CsKLi2Se2 (P4mm); GGA-PBEsol; orientationally averaged effective hole mass (harmonic average) 0.873 m_e; Voigt–Reuss–Hill shear modulus 11.67 GPa; Hill-averaged Young's modulus 29.17 GPa; C11 45.22 GPa; C12 8.47 GPa
MgZnSe2 (P-4m2, tetragonal), [100]–[001] shear strain: +2.25%; GGA-PBEsol; E_strain 1.003 meV per atom; shearing stress 0.596 GPa
Cs2AlF5 (P4/mmm, tetragonal); sX-LDA; electron band mass 0.65 m_e
CoNiAg (I4mm, tetragonal); HSE (remark: doubtful: the cell isn't fully relaxed); atomic volume 14.0 A^3/atom
CaTl2O2 (R-3m, rhombohedral); r2SCAN+rVV10; orientationally averaged effective hole mass (harmonic average) 0.709 m_e
Li4OI2 (I4/mmm, tetragonal); PET-OMAD-S (machine-learned potential); C44 32.29 GPa; Poisson's ratio from the Hill-averaged bulk and shear moduli 0.164; polycrystalline longitudinal sound velocity 3.872 km s⁻¹; polycrystalline transverse sound velocity 2.454 km s⁻¹; elastic-constant Debye temperature TD 307.7 K
Mg2Zn3S4Se (R3m); N12-SX; theoretical energy gap 3.04 eV
Cd2InAl3O8 (R-3m), on the lattice of Zn2InAl3O8; r²SCAN; theoretical minimum direct band gap 3.213 eV
Mg2SO (Cmmm, orthorhombic), [010]–[100] shear strain: +5.4%; WC; theoretical minimum direct band gap 1.995 eV
CaAg2SiSe3S (P1, triclinic); MACE-MPA-0 (machine-learned potential) (remark: doubtful: the cell and its end members may not have kept one structure); mixing energy relative to CaAg2SiSe4 and CaAg2SiS4 in the I222 structure 2.136 meV per atom
Mg3BeSTe3 (R3m, rhombohedral); HSE; theoretical energy gap 2.68 eV
Zr2AgIn (Pmmm, orthorhombic); GAM; atomic volume 21.7 A^3/atom
V4ReMo3 (Fmmm); r²SCAN; mass per unit volume 9.863 g cm⁻³; nearest-neighbor distance averaged over all atoms 2.607 angstrom; lattice parameter along the a axis 6.125 angstrom; b-axis lattice constant 8.440 angstrom; unit-cell edge length c 8.830 angstrom; average distance from the Re site to its 8 nearest neighbors 2.647 angstrom
SrCoO6I (P312); BLYP; elastic-constant Debye temperature TD 416.1 K
Pt, +2% [001] uniaxial strain; WC; atomic volume 15.2 A^3/atom; vs experiment: unstrained Pt (Fm-3m): volume = 15.09 Å³/atom (diffraction)
BeAg2I4 (I-42m, tetragonal); GFN1-xTB (tight binding); electron band mass 0.34 m_e
NaAgSe (F-43m, cubic); GGA-PBEsol; ΔHf -0.53 eV atom⁻¹
GaAlO2 (R-3m, rhombohedral), -2.4% [1-100] uniaxial strain; r²SCAN; atomic volume 10.1 A^3/atom
Pd2Fe7 (P-31m, trigonal), fixed Co2Fe7 cell; LDA; density of electronic states g(E) within roughly 0.2 eV on either side of the Fermi level 1.455 states/eV per atom; DOS spin polarization near EF 2.93 %; largest local spin magnetic moment μ_spin 0.679 μB
LaAlO3 (Imma, orthorhombic); DD-r2SCANH; theoretical energy gap 6.06 eV; vs experiment: LaAlO3 (amorphous): band gap = 5.6 eV
Ga4AlP4As (Imm2, orthorhombic), under biaxial strain of +1.6% in the (010) plane, other dimensions fixed; r²SCAN; lowest zone-center optical phonon frequency (negative if imaginary) 72.60 cm⁻¹; one-third of the trace of the high-frequency dielectric tensor 9.467; mean long-wavelength refractive index 3.077
KHS (P21/m, monoclinic); r²SCAN; atomic volume 23.1 A^3/atom
Fe3Cu3Sb2As (P-6, hexagonal); r²SCAN (remark: not the ground state); lowest zone-center optical phonon frequency (negative if imaginary) 11.03 cm⁻¹
CaPtN (P42/mmc, tetragonal), (110) plane strained biaxially by +1.5%; HSE; lowest zone-center optical phonon frequency (negative if imaginary) 56.95 cm⁻¹